Calculated properties

* CoNiRu6 (#65), lattice parameters set to CoNiCu6 values: r²SCAN electronic density of states near the Fermi level (within about 0.2 eV) 1.120 states/eV per atom, electron spin polarization in an energy window around EF -7.75 %, maximum spin magnetic moment on a single atom 1.901 μB
* In7AlN8 (Amm2): PET-MAD-S 1.6 (machine-learned potential) Hill-averaged shear modulus GH 60.85 GPa, E_VRH 160.1 GPa, isotropic Poisson ratio (VRH) 0.316, estimated Vickers hardness (empirical correlation) 9.188 GPa, polycrystalline P-wave velocity 5.859 km s⁻¹, S-wave velocity of the polycrystalline material 3.039 km s⁻¹
* Cd2HgO3 (#44): M05-2X calculated minimum direct band gap 3.076 eV
* TaAlF5 (Immm): LAK (remark: doubtful: a missing or small moment may come from starting with too little spin, or none) calculated bandgap 0.00 eV
* Ni10HgAu (C2/m), +2.25% shear strain between [010] and [100]: PBEsol ⟨dNN⟩ 2.455 Å, shortest Au–neighbor distance in the first coordination shell 2.524 Å, longest Au bond length in the first coordination shell 2.602 Å
* Ag7Ga (Pmmm): r²SCAN electronic density of states near the Fermi level (within about 0.2 eV) 0.269 states/eV per atom
* CV2 (#164), +1.2% [0001] uniaxial strain: HSE06 calculated bandgap 0.00 eV [measured: unstrained VC0.5 (alloy, orthorhombic, Pbcn): band gap 0 eV (a metal, no gap)]
* face-centered cubic silver, (110) in-plane biaxial strain of -0.75%: SevenNet-0 (machine-learned potential) average volume per atom 18.0 Å^3/atom [measured: unstrained Ag (Fm-3m): volume 17.06 Å³/atom (diffraction)]